## Cd2AsAt in I-42d
PBEsol results
volume: 34.0 Å³ per atom

## hexagonal La<sub>3</sub>RhAl<sub>3</sub>Sn<sub>2</sub> in P-62m
PBEsol results
volume: 23.9 Å³ per atom

## tetragonal NbRh<sub>2</sub>Al<sub>3</sub> in P4/mmm, biaxial ε<sub>∥</sub> = +2%, (001) plane
r2SCAN results
volume: 14.6 Å³ per atom

## CsRbMgCdP2 in Pmm2
r2SCAN results
volume: 28.5 Å³ per atom

## monoclinic Tl<sub>2</sub>ThSnS<sub>4</sub> in P2/m
PET-MAD-S 1.6 (machine-learned potential) results
volume: 28.1 Å³ per atom

## monoclinic ordered Bi<sub>2</sub>AsTe<sub>0.5</sub>Se<sub>1.5</sub> in Cm
HISS results
volume: 29.3 Å³ per atom

## orthorhombic CsIn<sub>3</sub>Br<sub>4</sub> in Cmmm
MACE-MPA-0 (machine-learned potential) results
volume: 41.1 Å³ per atom

## tetragonal K<sub>2</sub>NaAuO in P4/mmm
LDA results
volume: 23.2 Å³ per atom

## monoclinic ordered LaP<sub>0.25</sub>As<sub>0.25</sub>Sb<sub>0.5</sub> in P2/m
HSE06 results
volume: 31.6 Å³ per atom

## HgPbS2 in P-4m2, at 0.5 GPa
LDA results
volume: 28.5 Å³ per atom

## tetragonal SrPtGa<sub>3</sub> in I4mm, at p = 5 GPa
BEEF-vdW results
volume: 20.0 Å³ per atom

## triclinic C<sub>4</sub>F<sub>12</sub>P<sub>2</sub> in P-1, at p = 1 GPa
rVV10 results
volume: 12.5 Å³ per atom

## cubic WO<sub>2</sub> in Fm-3m, biaxial ε<sub>∥</sub> = -1%, (001) plane
r2SCAN results
volume: 9.8 Å³ per atom
expt.: unstrained WO2 (P21/c): volume 11.09 Å³/atom (diffraction)

## KNCO in R3m
PBEsol results
volume: 19.6 Å³ per atom

## rhombohedral Cu<sub>3</sub>Te<sub>2</sub> in R32
MS-B86bl results
volume: 19.3 Å³ per atom

## monoclinic Sc<sub>4</sub>TiO<sub>8</sub> in C2/m
r2SCAN results
volume: 12.2 Å³ per atom